Simulation summary

1. K2CuCl5(101) slab (space group I4mm, no. 107): r2SCAN+rVV10 E_surf 0.2 J/m2
2. LaAuO3 (space group C2/m, no. 12): r2SCAN with the gap of HSE06, with independent particles max. principal optical refractive index extrapolated to zero photon energy 2.30, E0 (Wemple-DiDomenico model) 7.5 eV
3. Si2(CN2)N2 (space group Aea2): HSE06 theoretical minimum direct band gap 5.82 eV
4. Zr5Sn3N(11-22) slab (space group P63/mcm, no. 193): r2SCAN work function Φ 3.8 eV
5. gittinsite (CaZrSi2O7): r2SCAN+rVV10 static k value 11
6. Zr9Re4P (space group P63/mmc): r2SCAN magnetization M 0.0 μB/atom
7. Zn2Fe3CrO8 (space group R-3m, no. 166): r2SCAN+U, with HSE06's ε∞ ω_max(Γ) with LO–TO splitting 670 cm⁻¹
8. AlF3 (space group Cmcm): r2SCAN theoretical minimum direct band gap 8.91 eV; vs experimental value: AlF3 (R-3c): band gap = 11.0 eV (approximate value)
9. Hf3Cu4Si4 (space group Immm, no. 71): r2SCAN width of the energy window where the principal components of Re ε differ in sign 0.00 eV, C*ab 3, CIE L* 75.7, a* -1, b* -3, smallest principal plasma frequency ħω_p 3.29 eV
10. Co3Sn7 (space group Im-3m, no. 229): r2SCAN magnetization M 0.0 μB/atom
11. ZrAuIn (space group F-43m, no. 216): HSE06 theoretical band gap Eg 0.7 eV
12. RbCuHfSe3 (space group P21/m, no. 11): r2SCAN largest eigenvalue of κ_lat (r2SCAN, phonon BTE, T = 300 K) 2.25 W m-1 K-1
13. Nb3BeC (space group Cmcm), (130) surface: r2SCAN E_surf 2.6 J/m2
14. silver diphosphide (space group P21/c, no. 14): r2SCAN lattice thermal conductivity κa at room temperature from r2SCAN BTE calculations 1.14 W m-1 K-1, b-axis lattice thermal conductivity at room temperature from the Boltzmann transport equation with r2SCAN 1.10 W m-1 K-1, κL,c(300 K) from DFT (r2SCAN) + phonon BTE 1.57 W m-1 K-1, MFP below which phonons contribute 50% of κ_lat at room temperature (r²SCAN, BTE) 17.1 nm, isotope-pure κph at room temperature, averaged over directions (BTE, r2SCAN) 1.21 W m-1 K-1, four-phonon scattering rate of heat-carrying phonons normalized to their total rate at room temperature (Boltzmann equation, r2SCAN functional) 26.2 %; vs experimental value: thermal conductivity = 1.2 W/(m K) (polycrystal, 295 K, less the electrons' part, lattice part of the measured thermal conductivity)
15. rock-salt terbium bismuthide: r2SCAN, with independent particles 193 nm k value of the film 2.15, Re(ñ) of the film at 193 nm 1.71
16. LiTiPd6 (space group Fm-3m, no. 225): phonons alone in PBEsol, at 300 K electron λ_mfp(300 K) 6.9 nm